Computed values

Crystal; Space group; System; Theory; Remark; Result; lab value
InGaN2; P3m1; -; LDA; -; "a-axis length 3.324 angstrom; c-axis lattice parameter 5.460 angstrom; D_calc 6.755 g cm⁻³; nearest-neighbor distance averaged over all atoms 1.977 angstrom"; -
AlVO4; Cmmm; -; GW (G₀W₀@PBEsol); -; calculated energy gap 1.48 eV; -
KTaO3; Pm-3m; -; HSE; -; calculated smallest direct gap 4.167 eV; smallest direct gap 4.35 eV (single crystal, spectroscopic ellipsometry)
rhombohedral Cd₃Zn₂S₄Se; R3m; -; revPBE+D3(BJ); -; "stiffness matrix element C13 45.70 GPa; stiffness matrix element C33 112.8 GPa; stiffness matrix element C44 13.63 GPa; Hill-averaged Poisson ratio 0.372; longitudinal wave velocity of the polycrystalline aggregate 4.210 km s⁻¹; transverse acoustic velocity vT in polycrystalline form 1.901 km s⁻¹"; -
SnHgTeSe; -; 2D form, +1.5% uniaxial strain in its plane, at right angles to a shortest lattice vector, other dimensions held; LDA; doubtful: the k-mesh, or the interpolation on it, may be too coarse; D(E) averaged from about 0.2 eV below to about 0.2 eV above EF 0.369 states/eV per atom; -
anti-La2O3-type Mg₃Sb₂; -; -; GGA-PBEsol; -; atomic volume 25.8 Å³/atom; volume 26.18 Å³/atom (diffraction)
B2 TiPt; Pm-3m; -; r²SCAN; -; D(E) averaged from about 0.2 eV below to about 0.2 eV above EF 1.314 states/eV per atom; -
rhombohedral AlW₃; R-3m; -; GGA-PBEsol; -; D(E) averaged from about 0.4 eV below to about 0.4 eV above EF 0.551 states/eV per atom; -
Pd8Ge3Si; P-6m2; -; LDA; doubtful: it includes the strain energy of another functional's geometry; formation energy per atom -0.45 eV/atom; -
tetragonal PbGeO₂; P4/nmm; -; rev-vdW-DF2; -; calculated energy gap 1.24 eV; -
monoclinic Y₂ZrO₅; C2/c; +2.25% biaxial strain in the (001) plane; GGA-PBE; -; "energy relative to the unstrained structure 11.11 meV/atom; average in-plane stress (tensile positive) 5.370 GPa"; -
ZnSiPBi; R3m; at 2 GPa; GGA-PBE; -; "a-axis length 3.999 angstrom; c-axis lattice parameter 20.96 angstrom; D_calc 5.723 g cm⁻³; nearest-neighbor distance averaged over all atoms 2.428 angstrom; shortest P nearest-neighbour distance 2.322 angstrom; maximum distance from P to its first-shell neighbors 2.403 angstrom"; -
orthorhombic Hf₄ZrCN₄; Imm2; -2.4% biaxial strain in the (001) plane, other dimensions held; r²SCAN; -; "D(E) averaged from about 0.2 eV below to about 0.2 eV above EF 0.261 states/eV per atom; energy relative to the unstrained structure 30.89 meV/atom; average in-plane stress (tensile positive) -18.14 GPa"; -
rhombohedral Zr₂PtNiSn₂; R3m; -; mBJ; -; CBM effective mass 0.89 m_0; -
trigonal BaCa₂F₆; P-3m1; -1.6% biaxial strain in the (0001) plane; GGA-PBEsol; -; "a-axis length 3.978 angstrom; c-axis lattice parameter 19.90 angstrom; D_calc 4.037 g cm⁻³; nearest-neighbor distance averaged over all atoms 2.374 angstrom; shortest F nearest-neighbour distance 2.299 angstrom; maximum distance from F to its first-shell neighbors 3.204 angstrom"; -
hexagonal BSbO₄; P6₄22; -; MACE-MPA-0 (machine-learned potential); -; energy relative to the P3121 phase 126.9 meV/atom; -